[HSE] ScCuEuS3 [Cmcm]: calculated direct gap Eg^dir = 1.43 eV [measured: band gap = 1.63 eV (powder, diffuse reflectance)]
[HSE] EuLi2GeO4 [I-42m]: calculated direct gap Eg^dir = 2.11 eV
[HSE] Cr2VSe4 [C2/m]: calculated direct gap Eg^dir = 1.42 eV
[HSE] AgNdBaS3 [Cmcm] (remark: 4f levels left out): calculated direct gap Eg^dir = 2.71 eV
[HSE] EuCsI2Cl [P4/mbm]: calculated direct gap Eg^dir = 3.19 eV, calculated Eg^SOC = 3.01 eV
[HSE] V4CaO9 [P4/n]: calculated direct gap Eg^dir = 3.98 eV
[HSE] MnNa2RbS4 [I-42m]: calculated direct gap Eg^dir = 1.95 eV
[HSE] Cu2CrF6 [Pnnm]: calculated direct gap Eg^dir = 0.39 eV
[HSE] NpCs2O2Br4 [C2/m]: calculated direct gap Eg^dir = 2.64 eV
[HSE] NaAgHgCl4 [Imma]: calculated direct gap Eg^dir = 2.25 eV, calculated Eg^SOC = 2.22 eV, calculated minimum vertical band gap in the presence of SOC = 2.23 eV
[HSE] TaEuNa5P4 [Cc]: calculated direct gap Eg^dir = 1.54 eV
[HSE] TiCaSi2O7 [C2]: calculated direct gap Eg^dir = 4.87 eV, calculated Eg^SOC = 4.87 eV